First-principles data

- Co10NiPtAl4 (#44): PBEsol net spin moment 0.80 Bohr magnetons per atom
- epsilon-tricobalt nitride, -1.5% equibiaxial strain in (11-20), other strain components zero: r2SCAN net spin moment 0.89 Bohr magnetons per atom
- Pt2NiGa (#123): r2SCAN+SOC net spin moment 0.20 Bohr magnetons per atom
- Fe2AsI (#160), at p = 3 GPa: r2SCAN+rVV10 net spin moment 1.26 Bohr magnetons per atom
- L12 uranium trialuminide, uniaxial [001] strain of +2.25%, laterally clamped: r2SCAN (remark: not the ground state) net spin moment 0.68 Bohr magnetons per atom
- Y5CoLi4 (#123): r2SCAN net spin moment 0.15 Bohr magnetons per atom
- InCoI3 (#12), using the InMnI3 cell parameters: r2SCAN+rVV10 net spin moment 0.60 Bohr magnetons per atom
- Mo2Co3Pt2Ni (#119): HSE06 net spin moment 0.60 Bohr magnetons per atom
- UNi4In (#216), uniaxially strained by +1% along [110]: PBEsol net spin moment 0.04 Bohr magnetons per atom
- Mn3Mg3Se2Te4 (Cm): r2SCAN net spin moment 1.25 Bohr magnetons per atom
- FeCoSi (#194), using the FeCoGa cell parameters: PBEsol+SOC net spin moment 0.81 Bohr magnetons per atom
- CoNi2Cu5 (#12): MGGAC net spin moment 0.31 Bohr magnetons per atom
- MgPbMn2Te4 (#160), using the MgHgMn2Te4 cell parameters: HSE12s net spin moment 1.25 Bohr magnetons per atom
- MnFeZrGe2 (I-4m2), at 6 GPa: PBEsol net spin moment 0.71 Bohr magnetons per atom
- RbFeF6 (#148), using the KFeF6 cell parameters: RS-DDH net spin moment 0.38 Bohr magnetons per atom
- CrInTe4 (#10), uniaxially strained by -1.5% along [010]: PBEsol net spin moment 0.00 Bohr magnetons per atom
- Ni7Sn (#187), under biaxial strain of -2.4% in the (0001) plane: SCAN+rVV10 net spin moment 0.44 Bohr magnetons per atom
- PdNi2Cd (P4/mmm): r2SCAN net spin moment 0.33 Bohr magnetons per atom
- TiTa3Co7Cu (#156): PBEsol net spin moment 0.19 Bohr magnetons per atom
- stannite copper manganese tin sulfide (#121), uniaxially strained by +1% along [001]: PBEsol net spin moment 0.60 Bohr magnetons per atom [measured: unstrained Cu2MnSnS4 (I-42m): saturation moment per atom = 0.5875 μB (in a saturating field, 1.4 K, vibrating-sample magnetometry)]
- CsCl-type cobalt monosilicide (#221), under biaxial strain of -1.5% in the (001) plane: PBEsol net spin moment 0.24 Bohr magnetons per atom
- WCo2Ni (#119): r2SCAN-L net spin moment 0.41 Bohr magnetons per atom
- RbCrSe2 (#166), using the CsCrSe2 cell parameters: PBEsol net spin moment 0.75 Bohr magnetons per atom
- Co3Rh5 (#123), using the Co3Pd5 cell parameters: r2SCAN net spin moment 1.41 Bohr magnetons per atom
- Fe2CoPt2Ni3 (Pmmm), at 4 GPa: r2SCAN net spin moment 1.41 Bohr magnetons per atom
- VCd3 (#221), uniaxially strained by -1% along [110]: r2SCAN (remark: not the ground state) net spin moment 0.76 Bohr magnetons per atom
- MnPt5 (Cmmm): PBEsol net spin moment 0.75 Bohr magnetons per atom
- manganese aluminum boride MAB phase, under biaxial strain of +1.2% in the (100) plane: HISS net spin moment 0.39 Bohr magnetons per atom
- HfMnAu6 (#12), uniaxially strained by +2.4% along [010]: PBEsol net spin moment 0.53 Bohr magnetons per atom
- La2Mn3ZnSn4 (#115): BEEF-vdW (remark: not the ground state) net spin moment 1.03 Bohr magnetons per atom
- Co6NiSn2Si2 (#156), using the Co6NiGe2Si2 cell parameters: r2SCAN net spin moment 0.48 Bohr magnetons per atom
- LaVNO (#123): HSE06 net spin moment 0.00 Bohr magnetons per atom